At the r²SCAN+rVV10 level, As substituting for Se (next to 3 Mo) in WMoSe4 (P-6m2) (1 in 16) (remark: doubtful) shows a net spin magnetisation per cell of 0.222 Bohr magnetons and a maximum site-projected spin moment of 0.031 Bohr magnetons.
According to GGA-PBE, a (10$\bar{1}$0) slab of α-gallium nitride (film 8.3 angstroms in thickness) (remark: doubtful: it includes the strain energy of another functional's geometry) has an E$_{surf}$ of 1.77 J/m2.
According to GGA-PBEsol, InWO3 (Pm-3m) has a cell volume per atom of 12.4 Å^3/atom.
According to HSE06@PBE, the (110) surface of In2PAs (I-42d) (6.3 Å film) has a theoretical E$_{g}$^dir of 1.394 eV.
According to WC, a slab model of the (10$\bar{1}$0) surface of MgO (magnesium oxide) (roughly 12 angstroms thick) has a theoretical E$_{g}$^dir of 3.240 eV.
At the MACE-MPA-0 (machine-learned potential) level, CuPt-type InGaAs$_{2}$ shows a cell volume per atom of 26.8 Å^3/atom.
At the PBE0@PBE level, a two-dimensional crystal of InAlSeTe (P3m1) (thickness of 2 layers) shows a theoretical energy band gap of 1.84 eV.
At the GGA-PBE level, a (100) slab of t-zirconia (film 7.2 angstroms in thickness) (remark: doubtful: it includes the strain energy of another functional's geometry) shows an E$_{surf}$ of 0.90 J/m2. When ZrO2 (tetragonal, P42/nmc) is measured, the mean surface energy is 0.9 J/m² (nanostructure, surface enthalpy, nanocrystalline samples, area from XRD crystallite size, oxide melt solution calorimetry).
According to GGA-PBE, a (110) slab of 3C-silicon carbide (F$\bar{4}$3m) (H-capped slab of thickness 14.0 Å) has a theoretical E$_{g}$^dir of 1.755 eV. Measurements on bulk SiC (3C, F-43m) find a smallest direct gap of 6.0 eV (298 K).
At the r²SCAN+D3(BJ) level, a sheet of SnGeSe4 (P2/m) (4 layers) shows an electron affinity (EA) of 5.74 eV.
According to PET-OMat-S (machine-learned potential), a (11$\bar{2}$0) slab of Cd$_{2}$HgS$_{2}$Se (P3m1) (film 8.5 angstroms in thickness) has an E$_{surf}$ of 0.24 J/m2.
At the DFT-LDA level, Ta$_{2}$NbWO$_{6}$ (Cm) shows a heat of formation of -2.62 eV per atom.
According to GGA-PBEsol, a Sb substitutional on Si in SiGe (Pmma) (1 out of 16) has a lattice parameter a of 3.943 angstrom, a unit-cell edge length b of 3.947 angstrom, a lattice parameter c of 5.594 angstrom, a doped-site bond distance d$_{avg}$, averaged over the 4 nearest neighbours of 2.606 angstrom and a volume change per atom of 1.534 %.
According to GGA-PBE, Sc substituting for La in rock-salt LaTe (Fm-3m) (1 in 16) has a ΔE$_{sub}$ of 1.35 eV.
At the GGA-PBEsol level, BGaAlSb$_{3}$ (P3m1) shows a DOS near E$_{F}$ (about ±0.2 eV) of 0.043 states/eV per atom.
At the GGA-PBEsol level, a (111) slab of fluorite-type lead fluoride (film 13.6 angstroms in thickness) shows a theoretical energy band gap of 4.17 eV. Experimentally, bulk PbF2 (Fm-3m) has a band gap of 5.84 eV (298 K, reflectance).
At the rSCAN level, In$_{2}$Sb$_{2}$Se$_{3}$Te$_{3}$ (Imm2) shows a DOS near E$_{F}$ (about ±0.4 eV) of 0.361 states/eV per atom.
At the GGA-PBE level, a slab model of the (100) surface of InBi (indium bismuthide) (ca. 10 Å thick, outermost bismuth exchanged for phosphorus) shows a work function φ of 4.35 eV.
According to PBE0@PBE, the (100) surface of ZnO (P42/mnm) (5.6 Å film) has a theoretical energy band gap of 4.05 eV. Experimentally, bulk ZnO (phase not stated) has a band gap of 3.37 eV (direct, bulk, approximate).
According to DFT-LDA, Y$_{2}$Sc$_{6}$AlInN$_{10}$ (P1) has a direction-averaged hole mass m$_{h}$ (harmonic mean) of 0.512 mₑ and an energy relative to the composition-weighted average of YSc$_{3}$InN$_{5}$ and YSc$_{3}$AlN$_{5}$ in their Cm forms of 4.837 meV/atom.
At the GGA-PBEsol level, ZrSiC$_{2}$ (R3m) shows a theoretical energy band gap of 0.97 eV.
At the vdW-DF-cx level, Fe$_{2}$CuNi (P4/mmm) shows a net spin moment of 1.49 μ_B/atom.
According to GGA-PBEsol, LiIn$_{2}$Ag (P4/mmm) has a cell volume per atom of 19.4 Å^3/atom.
At the GGA-PBEsol level, CoNi$_{2}$O$_{3}$ (P$\bar{3}$m1) shows a cell volume per atom of 8.8 Å^3/atom.